r2SCAN meta-GGA predicts that TaGdO4 (space group Cmc21) has a Curie Weiss temperature of -5.6 K. In experiments on TaGdO4 (C2/c), the Curie-Weiss temperature is -2.77 K (fitted from 50 to 300 K, by magnetic susceptibility, on a polycrystal).
r2SCAN meta-GGA predicts that Ga3PtPd2Mg3 (space group P-62m) has a states at Fermi level with spin-orbit coupling of 0.26 per eV per atom.
r2SCAN meta-GGA predicts that Pd4YGe2 (space group P42/mnm) has an interband ε2 (0.5 eV) of 85, an interband ε2 (0.75 eV) of 60, an interband ε2 (1 eV) of 36, an interband ε2 (1.25 eV) of 31, an interband ε2 (1.5 eV) of 27 and an interband ε2 (2 eV) of 14.
r2SCAN meta-GGA predicts that YMnFeP2 (space group I-4m2) has a field gradient Vzz (Y) of -3.26 ×10²¹ V/m², a field gradient's asymmetry (Y) of 0.32, a field gradient Vzz (Mn) of -1.27 ×10²¹ V/m², a field gradient's asymmetry (Mn) of 0.75, a quadrupole coupling size (Mn) of 10.1 MHz and a highest NQR line (Mn) of 2.80 MHz.